First-principles data

[r2SCAN] LuInSe2 [No. 166]: net spin moment = 0.0 μB per atom
[phonons alone in PBEsol, with the spins held in order, at 300 K] GdAl2 [Fd-3m]: intrinsic (phonon-limited) resistivity ρ at 300 K = 23.00 uOhm cm, electron mean free path due to electron-phonon scattering at 300 K = 10.6 nm
[r2SCAN] ordered MgSn0.5Ge0.5P2 [No. 82]: r2SCAN electronic dielectric constant = 8.27
[r2SCAN+rVV10] WSeS [P31m] (remark: without LO-TO splitting): top zone-centre optical mode = 419 1/cm; vs experimental value: WSeS (Janus 2H-type monolayer, P3m1): highest zone-centre phonon 423 cm⁻¹ (monolayer, 10 K, Raman)
[r2SCAN+U] Sr3WO6 [No. 88]: net spin moment = 0.0 μB per atom
[G0W0@r2SCAN] Ag3Cd3In [No. 40], start: r²SCAN: G0W0 hole lifetime at 2 eV = 13.7 fs, hole λ_inel (2 eV, G₀W₀) = 14.7 nm, electron inelastic mean free path λ at 5 eV in the G0W0 approximation = 4.5 nm
[r2SCAN's bands and phonons, by Fröhlich's formula] YSbO4 [No. 13]: Fröhlich polaron coupling constant for the carrier type with stronger coupling, using phonons from r2SCAN = 5.5
[r2SCAN+rVV10] Lu5Sn3O [I4/mcm] (remark: the magnetic order is undecided): net spin moment = 0.1 μB per atom
[perturbation theory (r2SCAN)] Ti3Co2Cu2Sb4 [No. 115], temperature: 300, bands: hse06, carriers: electrons, doping: 19: electronic relative permittivity εel provided to AMSET = 21.8
[r2SCAN] CaV4O11 [No. 12]: modulus of rigidity (G) = 21 GPa, modulus of elasticity in tension = 51 GPa
[HSE06] TmTh2Pt2AgSn3 [No. 44] (remark: 4f levels left out): theoretical smallest direct gap = 0.94 eV, theoretical band gap including spin-orbit coupling = 0.36 eV
[r2SCAN+rVV10] CuMgInTe3 [No. 8]: lattice thermal conductivity along the most conductive direction at 300 K (BTE, r2SCAN) = 7.20 W/(m K)
[vdW-DF-cx] IrTe2 [No. 58]: theoretical bandgap = 0.0 eV; vs experimental value: IrTe2 (C2/m): band gap 0 eV (a metal, no gap)
[AMSET without the carriers' screening of phonons (r2SCAN's bands fitted to HSE06's, with spin-orbit coupling)] Au3TaTe4 [No. 215], temperature: 300, bands: hse06, carriers: holes, doping: 19: AMSET-predicted Seebeck coefficient α at nh = 10¹⁹ cm⁻³ and T = 300 K = 227 uV/K, (S²σ)_max for hole doping (AMSET, T = 300 K) = 15.0 μW/(cm K²), AMSET best-axis power factor S²σ at optimal hole doping at 300 K = 15.0 μW/(cm K²), AMSET peak σS² along the most favorable axis divided by σS² along the least favorable axis at equal p-type doping and 300 K = 1.0, maximum p-type thermoelectric figure of merit at 300 K (assumed κL) = 0.36
[r2SCAN+rVV10] Mg4GeSe5 [No. 87]: modulus of rigidity (G) = 45 GPa, modulus of elasticity in tension = 111 GPa
[r2SCAN] TiMo4N3 [No. 11]: heat of formation = -0.7 eV/atom
[r2SCAN] Zr2NiOsSb2(100) surface [No. 115], NSP calculation (remark: may be polar): surface energy γ = 1.8 J/m2
[r2SCAN with spin-orbit coupling] PbGeTeSe [No. 160]: bandgap computed using r2SCAN with SOC = 0.47 eV
[r2SCAN+U] Ba2MnO3 [C2/c]: heat of formation = -2.6 eV/atom
[r2SCAN+U] ScWO4 [Cmmm]: bulk elastic modulus = 218 GPa
[r2SCAN+rVV10] YBiTe3 [No. 166]: net spin moment = 0.0 μB per atom
[r2SCAN] Li2HfNbIrPtGa2 [No. 160]: theoretical bandgap = 1.4 eV
[r2SCAN] Ca3Zn4ON4 [R-3m]: bulk elastic modulus = 131 GPa
[AMSET (on HSE06's bands)] TlBiS2 [R-3m], wavelength: 850, thickness: 1500, diameter: 20, bias: 2, gap: HSE06, bands: hse06: electron mobility in the photodiode = 278.9 cm2/V·s, photodiode hole mobility μh = 234.8 cm2/V·s